Simulation summary

NbScO4 (space group P-4m2), at 6 GPa by HSE06 hybrid DFT -> calculated bandgap 3.3 eV [measured: NbScO4 (monoclinic wolframite-type, P2/c) at ambient pressure: band gap = 4.8 eV (powder, UV-vis diffuse reflectance)]
Si (space group P6_3/mmc) by DFT (PBEsol) -> D(E) averaged from about 0.2 eV below to about 0.2 eV above EF 0.405 states/eV per atom
Mg3S2Se (space group P-6m2) by DFT (PBEsol) -> formation energy -1.3 eV/atom
ordered In0.25Al0.75P0.5As0.5 (space group Pm), +1.6% biaxial strain in the (001) plane by DFT (PBE) (remark: doubtful) -> static dielectric constant 12
Al2LuLaO6 (space group R32), +2% uniaxial strain along [0001] by DFT (PBEsol) -> directionally averaged hole effective mass (harmonic mean) 1.721 mₑ, strain energy per atom 4.105 meV atom⁻¹, uniaxial normal stress (compression negative) 6.579 GPa
C54 TiSi2, +2.25% uniaxial strain along [010] by DFT (PBEsol) -> volume per atom 14 A^3/atom [measured: unstrained TiSi2 (Fddd): volume = 14.14 Å³/atom (diffraction)]
WZr2SnSe8 (space group P3m1) by rev-vdW-DF2 -> D(E) averaged from about 0.4 eV below to about 0.4 eV above EF 0.277 states/eV per atom
Co3RuSi8 (space group C2/m) by DFT (PBE) -> cell parameter a 12.72 Å, b lattice parameter 3.809 Å, unit-cell edge length c 6.708 Å, D_calc 5.189 g/cm^3, mean nearest-neighbour distance 2.326 Å, β angle of the conventional unit cell 98.13 °
ordered Ta0.5Nb0.5N (space group P-6m2), +2.4% uniaxial strain along [1-100] by DFT (PBE) -> D(E) averaged from about 0.2 eV below to about 0.2 eV above EF 0.068 states/eV per atom, strain energy per atom 10.06 meV atom⁻¹, uniaxial normal stress (compression negative) 12.19 GPa
ordered CdS0.2Se0.4Te0.4 (space group Imm2) by DFT-LDA -> formation energy -0.5 eV/atom
Hf2TiSe6, sheet, +2% uniaxial strain in its plane, at right angles to a shortest lattice vector, other dimensions held by DFT-LDA -> D(E) averaged from about 0.2 eV below to about 0.2 eV above EF 0.108 states/eV per atom
CdHgSe2 (space group P3m1), +1% biaxial strain in the (0001) plane, other dimensions held by HSE06 hybrid DFT -> calculated bandgap 0.5 eV
NiO (space group P4_2/mmc), -1% uniaxial strain along [100] by r2SCAN meta-GGA -> lowest zone-centre optic mode frequency (negative when imaginary) 225.1 1/cm
BiPtRhCd (space group F-43m) by DFT (PBEsol) -> D(E) averaged from about 0.2 eV below to about 0.2 eV above EF 0.908 states/eV per atom, avg. Fermi velocity vF 3.433 10⁵ m/s
CrNbS4, sheet by DFT-LDA (remark: not the ground state) -> total magnetic moment per atom 0.3 μB/atom
CsCl-type AuTi by RPBE -> D(E) averaged from about 0.2 eV below to about 0.2 eV above EF 1.093 states/eV per atom, electron spin polarization in an energy window around EF 27.33 %, largest local spin magnetic moment μ_spin 0.648 μ_B [measured: AuTi (orthorhombic Pmma): ordered moment = 0.15 μB (for Ti, neutron diffraction)]